DFT results

| Crystal | Symmetry | Case | Functional | V/N [Å^3/atom] | measured |
|---|---|---|---|---|---|
| Al2P4N3As3 | Amm2 | - | rVV10 | 18.5 | - |
| NaTaO2 | P63/mmc | - | DFT-LDA | 10.5 | - |
| CuCoTi | I4mm | pressure: 2.5 GPa | DFT (PBEsol) | 12.1 | - |
| NaBrF2 | R-3m | - | rMS-RPBEl | 20.8 | - |
| ordered Ta0.5Nb0.5As | Imm2 | - | vdW-DF2 | 19.1 | - |
| NbW2Mo4 | C2/m | at 4 GPa | CHGNet 0.3.0 (machine-learned potential) | 16.1 | - |
| AsO (arsenic monoxide) | C2/c | pressure: 3 GPa | r2SCAN+D3(BJ) | 15.5 | - |
| Y3RuPb3Ge2 | P-62m | - | DFT (PBEsol) | 23.1 | - |
| UCu2Si2 | P4/nmm | +1% biaxial strain in the (100) plane | DFT (PBEsol) | 15.3 | unstrained UCu2Si2 (I4/mmm): volume 15.75 Å³/atom (diffraction) |
| La6C2BiSb | Fm-3m | - | DFT (PBEsol) | 27.1 | - |
| Sr2Mo2CP2 | C2/m | - | DFT (PBEsol) | 19.5 | - |
| In4Rh2YLa | C2/m | - | DFT (PBEsol) | 21.7 | - |